r²SCAN predicts that ZnGeTeO6 [P312] has a D_calc of 6.189 g cm⁻³, a ⟨d_NN⟩ of 1.929 angstrom, a cell parameter a of 4.981 angstrom, a lattice parameter c of 4.516 angstrom and a mean distance between the zinc site and the 6 closest atoms of 2.157 angstrom.
GGA-PBEsol gives MgZn5 [P-62m] a D_calc of 6.306 g cm⁻³, a ⟨d_NN⟩ of 2.639 angstrom, a cell parameter a of 5.050 angstrom, a lattice parameter c of 4.187 angstrom and a mean distance between the zinc site and the 12 closest atoms of 2.799 angstrom.
r²SCAN predicts that Ni4CuAgAl6 [C2/m] has a D_calc of 6.224 g cm⁻³, a ⟨d_NN⟩ of 2.485 angstrom, a cell parameter a of 8.306 angstrom, a lattice parameter b of 5.868 angstrom, a lattice parameter c of 6.553 angstrom and a conventional unit-cell parameter β of 108.4 deg.
r²SCAN predicts that LiNbO3-type MgSiO3 has a D_calc of 3.987 g cm⁻³, a ⟨d_NN⟩ of 1.804 angstrom, a cell parameter a of 4.829 angstrom, a lattice parameter c of 12.42 angstrom and a mean distance between the silicon site and the 3 closest atoms of 1.755 angstrom. Experimentally, MgSiO3 (phase not stated) has a density of 3.21 g/cm³ (293 K).
r²SCAN gives LiIrGa2 [Fm-3m] a D_calc of 10.27 g cm⁻³, a ⟨d_NN⟩ of 2.610 angstrom, a cell parameter a of 6.028 angstrom and a mean distance between the iridium site and the 8 closest atoms of 2.610 angstrom. When LiIrGa2 (Fm-3m) is measured, a = 6.032 Å (295 K, powder X-ray diffraction).
r²SCAN gives Pd6Au2Mg3Cd [I4mm] a D_calc of 10.46 g cm⁻³, a ⟨d_NN⟩ of 2.731 angstrom, a cell parameter a of 4.600 angstrom, a lattice parameter c of 18.27 angstrom and a mean distance between the magnesium site and the 12 closest atoms of 2.879 angstrom.
r²SCAN predicts that In4AlN2Sb3 [R3m] has a D_calc of 5.783 g cm⁻³, a ⟨d_NN⟩ of 2.368 angstrom, a cell parameter a of 4.095 angstrom, a lattice parameter c of 52.16 angstrom and a mean distance between the antimony site and the 4 closest atoms of 2.732 angstrom.
HSE gives Cs4PdPtH4 [Cmmm] a D_calc of 5.059 g cm⁻³, a ⟨d_NN⟩ of 2.289 angstrom, a cell parameter a of 6.395 angstrom, a lattice parameter b of 13.44 angstrom, a lattice parameter c of 6.396 angstrom and a Pd–neighbour distance averaged over the 2 closest atoms of 1.697 angstrom.
r²SCAN predicts that RbCl [P63/mmc] has a D_calc of 2.792 g cm⁻³, a ⟨d_NN⟩ of 3.306 angstrom, a cell parameter a of 4.539 angstrom, a lattice parameter c of 8.062 angstrom and a shortest distance between rubidium and a neighbouring atom of 3.306 angstrom. In the lab, RbCl (cubic, Fm-3m) shows a density of 2.8 g/cm³ (given as specific gravity).
r²SCAN predicts that SbAlB2P4 [Pm] has a D_calc of 3.654 g cm⁻³, a ⟨d_NN⟩ of 2.106 angstrom, a cell parameter a of 5.950 angstrom, a lattice parameter b of 3.477 angstrom, a lattice parameter c of 6.969 angstrom and a conventional unit-cell parameter β of 112.0 deg.
r²SCAN predicts that Ge2C [Imm2] has a D_calc of 5.809 g cm⁻³, a ⟨d_NN⟩ of 2.063 angstrom, a cell parameter a of 3.466 angstrom, a lattice parameter b of 10.47 angstrom, a lattice parameter c of 4.953 angstrom and a mean distance between the carbon site and the 4 closest atoms of 2.040 angstrom.
r²SCAN predicts that Zr2AuGa [Pmm2] has a D_calc of 9.695 g cm⁻³, a ⟨d_NN⟩ of 2.894 angstrom, a cell parameter a of 3.085 angstrom, a lattice parameter b of 4.909 angstrom, a lattice parameter c of 5.079 angstrom and a mean distance between the gallium site and the 12 closest atoms of 3.004 angstrom.
r²SCAN predicts that PbTa2O6 [C2/m] has a D_calc of 8.256 g cm⁻³, a lattice parameter b of 3.856 angstrom, a lattice parameter c of 7.603 angstrom, a conventional unit-cell parameter β of 114.2 deg and a Ta–neighbour distance averaged over the 6 closest atoms of 2.017 angstrom.
HSE gives Pb3MgS2Se2 [R-3m] a D_calc of 7.039 g cm⁻³, a ⟨d_NN⟩ of 2.916 angstrom, a cell parameter a of 4.142 angstrom, a lattice parameter c of 41.35 angstrom and a mean distance between the magnesium site and the 6 closest atoms of 2.744 angstrom.
r²SCAN predicts that CaFeOS [Cmc21] has a D_calc of 3.514 g cm⁻³, a ⟨d_NN⟩ of 2.080 angstrom, a cell parameter a of 3.751 angstrom, a lattice parameter b of 6.505 angstrom, a lattice parameter c of 11.15 angstrom and a mean first-shell distance at the Fe site of 1.860 angstrom.
GGA-PBEsol predicts that MgRuSn2O6 [C2/m] has a D_calc of 6.604 g cm⁻³, a ⟨d_NN⟩ of 2.023 angstrom, a cell parameter a of 9.478 angstrom, a lattice parameter b of 5.418 angstrom, a lattice parameter c of 5.306 angstrom and a conventional unit-cell parameter β of 122.1 deg.